DFT results

At the DFT-LDA level, Nowotny–Juza lithium zinc arsenide shows a lowest optical phonon at the zone centre (negative if imaginary) of 189.8 cm⁻¹. At the GGA-PBE level, lanthanum silver zinc arsenide (LaAgZnAs2) (P3m1) shows a lowest optical phonon at the zone centre (negative if imaginary) of 62.86 cm⁻¹. According to MACE-MPA-0+D3(BJ) (machine-learned potential), gallium aluminum sulfide (GaAlS3) (R32) has a lowest optical phonon at the zone centre (negative if imaginary) of 85.44 cm⁻¹. At the SevenNet-l3i5 (machine-learned potential) level, tungsten aluminum chromium nitride (WAlCrN3) (R32) shows a lowest optical phonon at the zone centre (negative if imaginary) of -79.40 cm⁻¹. At the AM05 level, half-Heusler ThNiSn shows a lowest optical phonon at the zone centre (negative if imaginary) of 149.3 cm⁻¹. According to PET-OMat-S (machine-learned potential), ordered Ta0.2Nb0.8N (P-6m2) has a lowest optical phonon at the zone centre (negative if imaginary) of 95.01 cm⁻¹. According to SevenNet-0 (machine-learned potential), barium tin hafnium oxide (BaSnHf2O6) (I-42m) has a lowest optical phonon at the zone centre (negative if imaginary) of -121.6 cm⁻¹. At the SevenNet-0 (machine-learned potential) level, nickel silver silicide (NiAgSi4) (P4/mmm) shows a lowest optical phonon at the zone centre (negative if imaginary) of -114.0 cm⁻¹. At the GGA-PBEsol level, LiH (Fm-3m) (+2% biaxial strain in the (001) plane, other dimensions held) shows a lowest optical phonon at the zone centre (negative if imaginary) of 553.5 cm⁻¹, a mean electronic relative permittivity of 4.633, a long-wavelength refractive index (mean over directions) of 2.152 and a birefringence (extraordinary less ordinary index) of -0.040. Measurements on unstrained LiH (Fm-3m) find an electronic permittivity of 3.6 (table mostly at 300 K) and a refractive index of 1.9 (prism indices at 436-589 nm extrapolated to infinite wavelength). According to MACE-MPA-0 (machine-learned potential), MoN (P63/mmc) (-1% biaxial strain in the (0001) plane) has a lowest optical phonon at the zone centre (negative if imaginary) of 109.2 cm⁻¹. At the r²SCAN level, In2AlGaN3As (Cm) shows a lowest optical phonon at the zone centre (negative if imaginary) of 57.21 cm⁻¹. According to PET-OMat-S (machine-learned potential), CdZnSSe (P3m1) ((0001)-plane biaxial strain: -1.5%) has a lowest optical phonon at the zone centre (negative if imaginary) of 46.06 cm⁻¹. According to PET-OMAD-S (machine-learned potential), In3Al3PAs5 (P3m1) has a lowest optical phonon at the zone centre (negative if imaginary) of 29.78 cm⁻¹. At the DFT-LDA level, zinc-blende HgSe (F-43m) (+2.4% biaxial strain in the (001) plane) (remark: doubtful: differences from other cells or methods may come from unequal k-meshes, smearings or other settings) shows a lowest optical phonon at the zone centre (negative if imaginary) of 127.0 cm⁻¹. According to PET-OMAD-S (machine-learned potential), InSe (I4/mcm) (on the lattice of InTe) has a lowest optical phonon at the zone centre (negative if imaginary) of -38.27 cm⁻¹. According to CHGNet 0.3.0 (machine-learned potential), hcp copper (P63/mmc) has a lowest optical phonon at the zone centre (negative if imaginary) of 100.8 cm⁻¹. At the MACE-MPA-0 (machine-learned potential) level, In2Ga2AsSb3 (R3m) shows a lowest optical phonon at the zone centre (negative if imaginary) of 31.51 cm⁻¹. At the GGA-PBE level, the Pt-Co-Al compound PtCo2Al6 (Immm) shows a lowest optical phonon at the zone centre (negative if imaginary) of 92.86 cm⁻¹. At the MACE-MPA-0 (machine-learned potential) level, yttrium gallium indium nitride (YGa3InN5) (Imm2) shows a lowest optical phonon at the zone centre (negative if imaginary) of -275.5 cm⁻¹. At the revPBE level, HfGeN2 (P4/mmm) shows a lowest optical phonon at the zone centre (negative if imaginary) of -103.3 cm⁻¹. According to MACE-MPA-0 (machine-learned potential), niobium molybdenum nitride (Nb5MoN6) (P-6m2) has a lowest optical phonon at the zone centre (negative if imaginary) of 78.20 cm⁻¹. At the PBE+D3(BJ) level, lithium bismuthate (R-3c) shows a lowest optical phonon at the zone centre (negative if imaginary) of -180.1 cm⁻¹. At the GGA-PBEsol level, theta-CuGa2 ((001)-plane biaxial strain: +4.5%) shows a lowest optical phonon at the zone centre (negative if imaginary) of 66.84 cm⁻¹. According to DFT-LDA, hafnium dioxide (P3121) has a lowest optical phonon at the zone centre (negative if imaginary) of 23.08 cm⁻¹, a mean electronic relative permittivity of 2.713, a long-wavelength refractive index (mean over directions) of 1.647 and a birefringence (extraordinary less ordinary index) of 0.022. Measurements on HfO2 (phase not stated) find an electronic permittivity of 4 (refractive index squared) and a refractive index of 1.95 (infrared).